Calculations on Ta6O (C2/m) (P = 15 GPa) with PBEsol yield a mean atomic volume of 15.1 Å^3/atom.
Calculations on Pt5CdP (P4/mmm) with r2SCAN yield a mean atomic volume of 15.7 Å^3/atom.
With rev-vdW-DF2, we obtain for MoSi2-type PdTi2 (I4/mmm) a mean atomic volume of 15.9 Å^3/atom. Measurements on it find a volume of 16.00 Å³/atom (diffraction).
Calculations on HfZrRh2Sb2 (R3m) with PBEsol yield a mean atomic volume of 20.3 Å^3/atom.
Calculations on IrSrGe2 (R-3m) ((0001) plane strained biaxially by +0.75%) with PET-OMAD-S (machine-learned potential) yield a mean atomic volume of 20.9 Å^3/atom.
With LDA, we obtain for YPSe4 (P-1) (at 0.5 GPa) a mean atomic volume of 24.6 Å^3/atom.
With r2SCAN, we obtain for La4SeO (Cm) a mean atomic volume of 30.8 Å^3/atom.
With r2SCAN, we obtain for Bi3AgS6 (P-1) (+1.6% [010] uniaxial strain) a mean atomic volume of 24.8 Å^3/atom.
With PET-MAD-S 1.6 (machine-learned potential), we obtain for CaSrRa2Br8 (C2/m) (+2% [010] uniaxial strain) a mean atomic volume of 36.6 Å^3/atom.
With MACE-MPA-0+D3(BJ) (machine-learned potential), we obtain for SnPb3O6 (R-3) (+1% [11-20] uniaxial strain) a mean atomic volume of 14.7 Å^3/atom.
With r2SCAN, we obtain for CuCrO2 (cuprous chromite) (Cmcm) (P = 3 GPa) a mean atomic volume of 10.6 Å^3/atom. As measured, CuCrO2 (R-3m) at ambient pressure has a volume of 10.91 Å³/atom (diffraction).
With BEEF-vdW, we obtain for ZnCdSe2 (Cm) a mean atomic volume of 27.1 Å^3/atom.